Calculated properties

SrZn2N2 (strontium zinc nitride) (space group P-3m1, no. 164) was studied in HSE06, where its calculated VBM–CBM gap equals 1.66 eV. As measured, it has a band gap of 1.6 eV (powder).
Within HSE06 with spin-orbit coupling, Sn2SeS (space group Pmn21) is found to have a calculated VBM–CBM gap of 0.97 eV.
Within HSE06, Li2ZrN2 (lithium zirconium nitride) (space group P-3m1, no. 164) is found to have a calculated VBM–CBM gap of 2.77 eV.
BaPdF6 (barium palladium fluoride) (space group R-3m, no. 166) was studied in HSE06, where its calculated VBM–CBM gap equals 4.30 eV.
Within HSE06, Lu(TeO3)F (space group P21/m, no. 11) is found to have a calculated VBM–CBM gap of 4.49 eV.
Within r2SCAN, Pb5Ti6O15(SeO3)2 (space group R-3m) is found to have a calculated VBM–CBM gap of 2.13 eV.
CsHgAs (space group P63/mmc) was studied in HSE06 with spin-orbit coupling, where its calculated VBM–CBM gap equals 0.19 eV.
Within GW (G0W0 from r²SCAN), CrTiO5 (chromium titanium oxide) (space group P4/n, no. 85) (start: r²SCAN) is found to have a calculated VBM–CBM gap of 2.90 eV.